Calculated properties

HfZr<sub>11</sub>Si<sub>6</sub> [Fmm2, no. 42] | DFT-r2SCAN | compression modulus: 133 GPa
Ba<sub>2</sub>Si<sub>3</sub>O<sub>8</sub> [P2<sub>1</sub>, no. 4] | DFT-HSE06 | calculated minimum vertical gap between the valence and conduction bands: 6.28 eV
In<sub>5</sub>Al<sub>7</sub>N<sub>7</sub> [Cm, no. 8], (100) surface plane | DFT-r2SCAN (remark: on the first side of (100), next to In) | E<sub>a</sub>(H<sub>2</sub>(g) dissociative adsorption, r2SCAN): 1.5 eV | dissociative chemisorption energy of H<sub>2</sub> with fragments on neighbouring sites at the r²SCAN level: 1.26 eV | transition-state energy E<sub>TS</sub> for dissociative adsorption of H<sub>2</sub> (r²SCAN): 1.50 eV
Ag<sub>8</sub>Mo<sub>3</sub>O<sub>12</sub>(AsO<sub>4</sub>) [P-4m2, no. 115] | DFT-r2SCAN (remark: the magnetic order is undecided) | site magnetic moment (max.): 0.11 Bohr magnetons | volume magnetization μ<sub>0M</sub>: 0.03 T | spin polarization ratio at the Fermi energy (absolute value): 83 %
Cs<sub>3</sub>PS<sub>4</sub> [Pnma, no. 62] | DFT-r2SCAN | heat of formation: -1.22 eV atom⁻¹
BaPdCd2 [Cmcm] | DFT-r2SCAN | density ρ: 7.39 g/cm^3 | energy relative to competing phases: -24 meV/atom | cohesive energy (E<sub>coh</sub>): 2.58 eV atom⁻¹ | N(E<sub>F</sub>): 0.49 per eV per atom
Lu2Ti2O5Se2 [R3m] | DFT-r2SCAN | heat of formation: -2.85 eV atom⁻¹
MgZnS2 [I-42d] | DFT-r2SCAN | heat of formation: -1.30 eV atom⁻¹
HgSn<sub>6</sub>As<sub>2</sub> [Fd-3m, no. 227] | DFT-r2SCAN | net magnetic moment μ: 0.00 Bohr magnetons per atom
Cd<sub>2</sub>SiS<sub>4</sub> [I-42m, no. 121], point defect P<sub>S</sub> | r2SCAN+rVV10, against HSE06's band edges | donor energy level below the bottom of the conduction band: 2.22 eV | acceptor ionization energy: 1.54 eV | deepest defect level measured from the nearest band edge: 1.54 eV | peak position of the acceptor luminescence band: 1.07 eV | classical carrier capture barrier ΔE<sub>b</sub>: 0.42 eV
CuIn<sub>5</sub>Se<sub>4</sub>S<sub>4</sub> [F-43m, no. 216] | r2SCAN+rVV10 | compression modulus: 69 GPa
NiTa<sub>2</sub>O<sub>6</sub> [P4<sub>2</sub>/mnm, no. 136], ion: O, by: vacancy, directions: 3 | a learned potential (on structures that it relaxed and DFT didn't) | O vacancy migration barrier for 3D diffusion (machine-learning potential): 1.50 eV
Nb<sub>6</sub>AgBi [Cmcm, no. 63] | DFT-r2SCAN | net magnetic moment μ: 0.00 Bohr magnetons per atom
CaReO4 [Cmcm] | DFT-r2SCAN | heat of formation: -2.36 eV atom⁻¹
MgGe2O5 [Cmcm], (110) surface | DFT-r2SCAN | surface formation energy: 0.84 J m⁻²
NiFe2O4 [P4122] | r2SCAN+U | density ρ: 5.34 g/cm^3 | energy relative to competing phases: -32 meV/atom [experimental value: NiFe2O4 (spinel, Fd-3m): density 5.38 g/cm³ (X-ray density)]
HfZr<sub>2</sub>Ge [P4<sub>2</sub>/n, no. 86], (001) surface plane | DFT-r2SCAN | surface formation energy: 1.84 J m⁻²
W2Si [P4/nmm] | DFT-r2SCAN | G-modulus: 177 GPa | Young's modulus of elasticity: 439 GPa
SrCd<sub>2</sub>As<sub>2</sub> [P-3m1, no. 164] | HSE06 with spin-orbit coupling | calculated band gap: 0.82 eV
Rb<sub>3</sub>CuZn<sub>2</sub>Mo<sub>4</sub>O<sub>16</sub> [I-42d, no. 122] | DFT-r2SCAN | heat of formation: -2.04 eV atom⁻¹
As2Te3 [R-3c], no spin | r2SCAN+rVV10 | atomic volume: 29.4 Å³ per atom [experimental value: As2Te3 (C2/m): volume 28.25 Å³/atom (diffraction)]
Si<sub>3</sub>O<sub>3</sub>N<sub>2</sub> [Cmc2<sub>1</sub>, no. 36], (010) surface plane | DFT-r2SCAN | valence band maximum below the vacuum level: 7.35 eV
Ba2CdN2 [I4/mmm], neutral N vacancy | DFT-r2SCAN | change in total supercell magnetisation on introducing a vacancy: 0.00 Bohr magnetons
Mg<sub>6</sub>SnSe<sub>8</sub> [Fm-3m, no. 225] | r2SCAN+rVV10 | atomic volume: 21.7 Å³ per atom